First-principles data

## rhombohedral Ga1 S1 [R3̄m], atomically thin sheet, 3 layers thick
HSE06@PBE results
computed band gap: 2.63 eV
lab value: Ga1 S1 (3-layer polytype, R-3m): band gap = 2.55 eV (film, room-temperature photoluminescence)

## orthorhombic Ba1 Sn1(100) slab [Cmcm], t_film = 8.1 Å
MS2 results
computed band gap: 0.00 eV

## Pt3Sn [R-3m]
revPBE results
computed band gap: 0.00 eV

## InGa3As3Sb [Cm]
r²SCAN results
computed band gap: 0.31 eV

## cubic Mo3 W1 [Fm3̄m]
GGA-PBEsol results
computed band gap: 0.00 eV

## rhombohedral Ag2 O6 Ti1 W1 [R3]
HSEsol results
computed band gap: 3.00 eV

## EuVSe4 [I41/amd]
GGA-PBEsol results
computed band gap: 0.00 eV

## monoclinic Ge1 Si1 Ti2 [C2/m]
GGA-PBEsol results
computed band gap: 0.00 eV

## 1T-SnSe₂ [P3̄m1], atomically thin sheet, 2 layers thick
HSEsol results
computed band gap: 1.23 eV
lab value: bulk SnSe2 (CdI2 type (C6), P-3m1): band gap = 1.0 eV (indirect)

## monoclinic Al5 In1 P6(010) slab [Cm], t_film = 17.6 Å
GGA-PBEsol results
computed band gap: 1.05 eV

## Li2CaGeO4 [I-42m]
HSE06@PBE results
computed band gap: 6.11 eV

## rhombohedral C1 Mg1 S1 Sn1(112̄0) slab [R3m], t_film = 3.8 Å
PBE+D3 results
computed band gap: 0.90 eV

## GaAlN2 [P4/mmm], (110) surface, 10.4 Å film
rSCAN results
computed band gap: 1.19 eV

## scheelite ZrGeO₄(001) slab, t_film = 7.9 Å
HSE06@PBE results
computed band gap: 5.70 eV

## monoclinic Al1 In2 N6 Sc3(100) slab [C2/m], t_film = 4.8 Å
GGA-PBEsol results
computed band gap: 0.00 eV

## InGaTe5 [I-4], (100) surface, 7.9 Å film
DFT-LDA results
computed band gap: 1.12 eV

## tetragonal Al1 In1 Se4 Zn1 [I4̄]
DFT-LDA results
computed band gap: 1.39 eV

## HfScW2VMo [Cm]
r²SCAN results
computed band gap: 0.00 eV

## Ga5N2P2As [R3m], (11-20) surface, 5.4 Å film
DFT-LDA results
computed band gap: 0.68 eV

## CaRh2O4 [Fd-3m]
HSE06@PBE results
computed band gap: 2.89 eV

## hexagonal As1 Co2 I1(112̄0) slab [P6̄m2], t_film = 7.2 Å
GGA-PBE results
computed band gap: 0.00 eV

## monoclinic C3 Hf2 Zr1 [C2/m]
GGA-PBE results
computed band gap: 0.00 eV

## orthorhombic Cd1 Pb3 Rh2(110) slab [Fmm2], t_film = 10.0 Å
GGA-PBE results
computed band gap: 0.00 eV

## B19 TiPt(001) slab [Pmma], t_film = 19.3 Å
GGA-PBE results
computed band gap: 0.00 eV

## Al2 Co1 Ir1, film with its surfaces parallel to the (110) planes, t ≈ 8 Å, outermost Al atoms replaced with Ge
GGA-PBEsol results
computed band gap: 0.00 eV

## trigonal H2 Mg4 O5 [P3̄m1], atomically thin sheet, thickness 1 layer
HSE06@PBE results
computed band gap: 4.16 eV

## fluorite PaO₂
HSE results
computed band gap: 0.00 eV

## H-LaBO₃
HSE06@PBE results
computed band gap: 7.05 eV

## NbW2S6 [Cm], sheet, 1 layer
r2SCAN+rVV10 results
computed band gap: 0.00 eV

## PbZnSSe [P63mc]
HSE06@PBE results
computed band gap: 1.23 eV

## rutile GeO2 [P42/mnm]
RPBE results
computed band gap: 1.97 eV
lab value: band gap = 4.68 eV (rutile)

## orthorhombic N2 Nb1 V1(110) slab [Cmc2₁], t_film = 7.9 Å
GGA-PBE results
computed band gap: 0.00 eV